Experiment gives MnNi3 (Pm-3m) an ordered moment of 3.15 μB (for Mn, atomically ordered alloy, approximate value). Within DFT (PBEsol), L12 MnNi₃ (Pm-3m) is found to have an elastic constant C12 of 161.6 GPa, an elastic constant C44 of 150.8 GPa, a largest spin moment on one atom of 2.969 μB, a Poisson's ratio (Hill average) of 0.275, a longitudinal speed of sound in a polycrystal of 6.284 km/s and a transverse speed of sound in a polycrystal of 3.499 km/s.

As measured, Co (Fm-3m) has a C12 of 160 GPa (298 K) and a C44 of 92 GPa (298 K). As measured, Co (cubic close-packed (fcc), nanocrystalline, Fm-3m) has an ordered moment of 1.8 μB (film, 21.6 nm, for Co, 300 K, SQUID magnetometry). Within vdW-DF-cx, Co (Fm-3m) is found to have an elastic constant C12 of 196.9 GPa, an elastic constant C44 of 169.3 GPa and a largest spin moment on one atom of 1.601 μB.

Within DFT (PBEsol), VNiSi (F-43m) is found to have an elastic constant C12 of 141.5 GPa, an elastic constant C44 of 93.22 GPa, a largest spin moment on one atom of 0.672 μB, a Poisson's ratio (Hill average) of 0.310, a longitudinal speed of sound in a polycrystal of 7.128 km/s and a transverse speed of sound in a polycrystal of 3.743 km/s.

In experiments on Fe (Im-3m), the C12 is 141 GPa (α, single crystal), the C44 is 114 GPa (single crystal, 300 K), the ordered moment is 2.2 μB (bcc, for Fe, 0 K, neutron diffraction), the Poisson's ratio is 0.29 (α, 298 K), the longitudinal speed of sound is 5960 m/s (298 K, Armco iron) and the transverse speed of sound is 3.24 km/s (α, 298 K). Within DFT-LDA, bcc Fe (Im-3m) is found to have an elastic constant C12 of 201.6 GPa, an elastic constant C44 of 150.3 GPa, a largest spin moment on one atom of 1.976 μB, a Poisson's ratio (Hill average) of 0.301, a longitudinal speed of sound in a polycrystal of 6.796 km/s and a transverse speed of sound in a polycrystal of 3.623 km/s.

Within DFT (r2SCAN), Heusler TiCo₂Mn (remark: doubtful) is found to have an elastic constant C12 of 119.0 GPa, an elastic constant C44 of 119.9 GPa, a largest spin moment on one atom of 3.418 μB, a Poisson's ratio (Hill average) of 0.257, a longitudinal speed of sound in a polycrystal of 6.326 km/s and a transverse speed of sound in a polycrystal of 3.620 km/s.

Mn₃PdN antiperovskite was studied in DFT (PBEsol) (remark: not the ground state), where its elastic constant C12 equals 116.4 GPa and its elastic constant C44 equals 78.53 GPa.

In experiments on Co2MnGa (Fm-3m), the ordered moment is 3 μB (L21, for Mn). full-Heusler Co₂MnGa was studied in DFT (PBEsol), where its elastic constant C12 equals 189.4 GPa, its elastic constant C44 equals 159.9 GPa, its largest spin moment on one atom equals 2.659 μB, its Poisson's ratio (Hill average) equals 0.309, its longitudinal speed of sound in a polycrystal equals 6.205 km/s and its transverse speed of sound in a polycrystal equals 3.264 km/s.

L10 PdNi was studied in DFT (r2SCAN), where its elastic constant C12 equals 138.9 GPa, its elastic constant C13 equals 169.1 GPa, its elastic constant C33 equals 236.4 GPa, its elastic constant C44 equals 119.1 GPa, its largest spin moment on one atom equals 0.927 μB and its Poisson's ratio (Hill average) equals 0.327.